Calculated properties

Compound  Space group  Case  Functional  Remark  Result  experiment
tetragonal Ru2Sc3Al  P4/mmm  -  DFT (PBEsol)  -  V/N 17.0 Å³/atom  -
TiP-type ZrAs  P63/mmc  initial structure: P63/mmc  DFT (PBEsol)  -  formation enthalpy -1.22 eV per atom  -
2H-WS2  P63/mmc  -  GFN1-xTB (tight binding)  doubtful: it relaxed to a cell whose proportions differ from the given one's by over 8%  V/N 17.1 Å³/atom  volume = 17.68 Å³/atom (diffraction)
rhombohedral Sc2N  R-3m  -  DFT (r2SCAN)  -  unit-cell edge length a 3.220 Å; c lattice constant 16.00 Å; volumetric mass density 3.604 g/cm³; average nearest-neighbor distance 2.223 Å  -